BaClI in #62 / r2SCAN+rVV10 / static k value: 8
BrSSb in #62 / HSE06+D3 / mean atomic volume: 25 Å³/atom [experiment: volume 26.01 Å³/atom (diffraction)]